{"formula": "monoclinic molybdenum sesquisulfide", "sg": "P2₁/m, no. 11", "xc": "HSE06+D3", "remark": "in its own antiferromagnetic order", "magnetic moment [μB per atom]": 0.00}
{"formula": "demicheleite-(Br) (bismuth sulfobromide)", "experiment": "band gap = 1.95 eV (experimental value quoted from Springer Materials)", "xc": "r²SCAN+D3", "theoretical band gap [eV]": 2.31}
{"formula": "monoclinic europium(III) tungstate", "sg": "C2/c, no. 15", "xc": "RPBE", "formation energy [eV per atom]": -2.31}
{"formula": "rutile MgF2", "sg": "P42/mnm", "experiment": "shear modulus = 53.9 GPa, Young's modulus = 114 GPa (polycrystal), Poisson's ratio = 0.269, C11 = 137 GPa (tetragonal, single crystal, 298 K), C12 = 87 GPa (tetragonal, single crystal, 298 K), C13 = 62 GPa (single crystal)", "xc": "r2SCAN meta-GGA", "isotropic shear modulus [GPa]": 56.4, "isotropic Young's modulus [GPa]": 144, "isotropic Poisson's ratio": 0.278, "elastic constant C11 [GPa]": 147, "elastic constant C12 [GPa]": 98.5, "elastic constant C13 [GPa]": 67.5}
{"formula": "trigonal dichromium nitride", "sg": "P3̄1m, no. 162", "xc": "PBE+U", "spin moment of Cr [μB]": 2.94}
{"formula": "tetragonal lithium hydroxide", "sg": "P4/nmm, no. 129", "xc": "revPBE", "remark": "it relaxed far from the starting structure", "theoretical band gap [eV]": 3.85}
{"formula": "rocksalt lithium fluoride", "experiment": "formation enthalpy = -146.3 kcal/mol (rock-salt)", "xc": "DFT (PBE)", "formation energy [eV per atom]": -2.94}
{"formula": "orthorhombic Ba₂YInSe₅", "sg": "Cmc2₁, no. 36", "case": "after r2SCAN+rVV10 structural relaxation", "experiment": "band gap = 2.31 eV (powder, diffuse reflectance)", "xc": "DD-RSH-CAM with spin-orbit coupling", "theoretical least direct gap [eV]": 2.38}
{"formula": "AgIO3", "sg": "Pca21", "experiment": "formation enthalpy = -171.1 kJ/mol (298 K)", "xc": "PBE0", "formation energy [eV per atom]": -0.22}
{"formula": "celestine (SrSO4)", "sg": "Pnma", "xc": "HSE06 hybrid DFT", "theoretical least direct gap [eV]": 8.11}
{"formula": "trigonal lithium hexafluorozirconate", "experiment": "volume = 11.12 Å³/atom (diffraction)", "xc": "DFT-LDA", "volume [Å³ per atom]": 10.3}
{"formula": "spinel FeV₂O₄", "experiment": "saturation moment per atom = 0.151 μB (spinel, 4 K)", "xc": "vdW-DF3-opt2", "magnetic moment [μB per atom]": 0.00}
{"formula": "cubic potassium fluoride", "sg": "Fm3̄m, no. 225", "experiment": "highest zone-centre phonon = 185.8 cm⁻¹", "xc": "DFT (PBE)", "remark": "without LO-TO splitting", "highest zone-center phonon [cm⁻¹]": 165}
{"formula": "tetragonal HfAu₂", "sg": "I4/mmm, no. 139", "experiment": "a = 3.52 Å (MoSi2 type)", "xc": "optB86b-vdW", "lattice constant a [Å]": 3.544, "lattice constant c [Å]": 8.720}
{"formula": "β-iron monoboride", "experiment": "a = 5.505 Å (powder XRD, on the paper's own axes)", "xc": "r²SCAN+D4", "lattice constant a [Å]": 5.461, "lattice constant b [Å]": 2.919, "lattice constant c [Å]": 4.034}
{"formula": "zincblende indium phosphide", "experiment": "volume = 25.27 Å³/atom (diffraction)", "xc": "r²SCAN+D4", "volume [Å³ per atom]": 25.5}
{"formula": "rock-salt SrO", "sg": "Fm-3m", "experiment": "zone-centre TO phonon = 231 cm⁻¹", "xc": "rVV10", "TO phonon at Γ [cm⁻¹]": 211}
{"formula": "C54-titanium disilicide", "experiment": "a = 4.8, b = 8.268, c = 8.552 Å (diffraction, on the paper's own axes)", "xc": "r2SCAN meta-GGA", "lattice constant a [Å]": 4.785, "lattice constant b [Å]": 8.232, "lattice constant c [Å]": 8.529}
{"formula": "fluorite terbium dioxide", "sg": "Fm3̄m, no. 225", "case": "4f electrons not frozen in the core", "experiment": "a = 5.22 Å (fluorite type)", "xc": "B3LYP", "lattice constant a [Å]": 5.282}
{"formula": "alpha-Zn3P2", "sg": "P42/nmc", "experiment": "formation enthalpy = -159 kJ/mol (298 K, relative to white phosphorus)", "xc": "HSE06 hybrid DFT", "formation energy [eV per atom]": -0.28}
{"formula": "orthorhombic copper thiophosphate", "sg": "Pmn2₁, no. 31", "case": "r2SCAN-optimized structure", "xc": "DD-RSH-CAM with spin-orbit coupling", "theoretical least direct gap [eV]": 2.75}
{"formula": "MnSiO3", "sg": "P21/c", "experiment": "volume = 11.39 Å³/atom (diffraction)", "xc": "vdW-DF-cx", "volume [Å³ per atom]": 11.5}
{"formula": "A15 triniobium aluminide", "sg": "Pm3̄n, no. 223", "xc": "optB86b-vdW", "volume [Å³ per atom]": 17.2}
{"formula": "zircon-type yttrium arsenate", "experiment": "a = 7.039, c = 6.272 Å (chernovite, single crystal)", "xc": "BEEF-vdW", "lattice constant a [Å]": 7.156, "lattice constant c [Å]": 6.360}